crystal  symmetry  system  functional  remark  result  expt.
wurtzite CuCl  -  +2% uniaxial strain along [1-100]  PBE+D3(BJ)  without LO-TO splitting  highest optical phonon frequency at Γ 269 cm^-1  unstrained CuCl (F-43m): highest zone-centre phonon 166 cm⁻¹ (4.2 K, inelastic neutron scattering)
hafnium zirconium titanium oxide Hf2ZrTiO8  Pmm2  at 15 GPa  optB88-vdW  doubtful: the differences between the cells may be largely numerical noise or rounding  electron band mass 1.24 m_0  -